With PBE+D3(BJ), we obtain for a neutral Se-on-S antisite in TiSSe in P-3m1 (24-atom cell, from the pure elements) a formation energy E_f of 0.44 eV.

Calculations on a Bi-on-Si substitution in SiC (silicon carbide) in R3m, No. 160 (+2% (111) epitaxial strain, dopant fraction 1/16) with PBEsol (remark: doubtful) yield a total spin moment per cell of 0.201 μ_B and a maximum local spin moment of 0.005 μ_B.

With r2SCAN, we obtain for an As-on-O substitution (site 1 of 9) in rhombohedral alite (tricalcium silicate) (site fraction 1/15) a total spin moment per cell of 1 μ_B and a maximum local spin moment of 0.363 μ_B.

With PBEsol, we obtain for a (010)-oriented Pt2GeSi surface in P2_1/m, No. 11 (slab thickness = 3.6 Å) an electron work function of 4.86 eV.

Calculations on neutral Ga on the Sb site (site 2 of 2) in Ga5P2AsSb2 in Cm, No. 8 (30-atom simulation cell, with respect to the elemental phases) with PBE (remark: doubtful: it includes the strain energy of another functional's geometry) yield a formation energy E_f of 0.95 eV.

With HSE06, we obtain for Al8As3PSb4 in I-4m2, No. 119 a theoretical band-gap energy of 1.35 eV.

With PBEsol, we obtain for a two-dimensional crystal of In2GaSe4 (remark: doubtful) an electron work function of 4.13 eV.

Calculations on a neutral Ta-site vacancy in NbTaTi2Si4 in Pmmm, No. 47 (calculated in a cell of 32 atoms) with PBEsol yield a density of states within about 0.4 eV of the Fermi energy of 0.551 states/eV per atom.

Calculations on YGe2NbO8 in I-4, No. 82 with HSE06@PBE yield a theoretical largest eigenvalue gap in the neighborhood of the Fermi level of 4.918 eV and a theoretical ε(lowest unoccupied) − ε(highest occupied) of 4.918 eV.

Calculations on TaW3Se8 in Pmm2, No. 25 with PBEsol (remark: doubtful) yield a density of states within about 0.4 eV of the Fermi energy of 0.255 states/eV per atom.

Calculations on LaIrP in I41md with PBE yield a density of states within about 0.4 eV of the Fermi energy of 0.609 states/eV per atom.

In the lab, AlPO4 (phase not stated) shows an optical gap of 8.1 eV. With HSE06@PBE, we obtain for AlPO4 in I-4 a theoretical band-gap energy of 7.56 eV.

With PBEsol, we obtain for the (11-20) surface of RhPt in R-3m (6.8 Å film) a theoretical band-gap energy of 0.00 eV.

With LDA, we obtain for a (11-20)-oriented SrPtAs surface in P6_3/mmc, No. 194 (slab thickness = 6.3 Å) an average distance from each atom to its closest neighbor of 2.636 Å, a separation of the film's two opposite outermost atomic planes of 4.411 Å and a minimum distance between any two atoms of 2.364 Å.

Measurements on Au (Fm-3m) find a mean surface energy of 1.41 J/m² (at melting point, in vacuum, zero creep). Calculations on a (001)-oriented surface of Au (gold) in Im-3m, No. 229 (slab thickness = 5.0 Å) with PW91 (remark: doubtful: it includes the strain energy of another functional's geometry) yield an E_surf of 1.03 J/m^2.

With PBE, we obtain for a Ge-on-Sb substitution in AlGa3Sb4 in P-43m, No. 215 (25% Ge substitution) (remark: doubtful) a total spin moment per cell of 0.319 μ_B and a maximum local spin moment of 0.027 μ_B.

With LDA, we obtain for In4GaAs5 in Imm2, No. 44 a cell volume per atom of 26.5 Å3/atom.

Calculations on a Ga-on-Ta substitution (site 2 of 2) in TaC (tantalum carbide) in P6_3mc, No. 186 (site fraction 1/16) with vdW-DF-cx yield a density of states within about 0.4 eV of the Fermi energy of 0.425 states/eV per atom.

Calculations on LaIrSi3 in I4mm with PBEsol yield a ΔHf of -0.92 eV/atom.

In the lab, AuSb2 (Pa-3) shows a = 6.658 Å. Calculations on pyrite-type gold diantimonide with r2SCAN yield a cell parameter a of 6.730 Å.

With PBE, we obtain for an O-on-N substitution (next to 1 Hf and 5 Zr) in HfZrN2 in P4/nmm, No. 129 (site fraction 1/16) a density of states within about 0.4 eV of the Fermi energy of 0.305 states/eV per atom.

Calculations on Cu2InAlO4 in P2/m, No. 10 (in-plane biaxial strain of -0.8%, (001) orientation ({0001} in the parent hexagonal cell)) with PBE yield a cell parameter a of 5.431 Å, a lattice parameter b of 3.079 Å and a lattice constant c of 6.074 Å.

With r2SCAN, we obtain for a (010)-oriented HfTaNbC3 surface in Imm2, No. 44 (slab thickness = 9.0 Å) an electron work function of 3.38 eV.

Calculations on a neutral B-site vacancy in InBAl2Sb4 in Pmm2, No. 25 (calculated in a cell of 32 atoms) with PBEsol yield an average outward relaxation of the first-neighbor shell around the defect of -0.058 Å and a maximum change in position of a host atom of 0.259 Å.

Calculations on the (0001) surface of ScInO3 in R-3 (14.5 Å film) with PBE yield an E_surf of 1.06 J/m^2.

Calculations on a neutral O vacancy (5-fold site) in CaIrO3 in Cmcm (30-atom cell) with PBEsol yield a maximum change in position of a host atom of 0.115 Å.

With PBE, we obtain for a (10-10)-oriented alpha-nickel(II) sulfide surface (slab thickness = 9.0 Å) an average distance from each atom to its closest neighbor of 2.337 Å, a separation of the film's two opposite outermost atomic planes of 7.838 Å and a minimum distance between any two atoms of 2.323 Å.

With LDA, we obtain for CdPb2Hg3S3Se3 in P31m, No. 157 a ΔHf of -0.31 eV/atom.

In experiments on CsCl (Pm-3m), the ionisation energy is 7.71 eV (photoelectric threshold). Calculations on a (001)-oriented rock-salt cesium chloride surface in Fm-3m, No. 225 (slab thickness = 3.4 Å) with vdW-DF-C09 yield an IP of 5.29 eV.

With PBEsol, we obtain for a (10-10)-oriented MgAl surface in R-3m, No. 166 (slab thickness = 5.3 Å) an E_surf of 0.82 J/m^2.

With PBE, we obtain for Ag4Br3Cl in Pm-3m a ΔHf of -0.40 eV/atom.

With PBEsol, we obtain for a Sb-on-Si substitution in Nb4C3Si MAX phase (25% Sb substitution) a cell parameter a of 3.164 Å, a lattice constant c of 23.10 Å, an average distance from the dopant site to its 6 nearest neighbors of 2.928 Å and a ΔV_atom/V_atom of 1.780 %.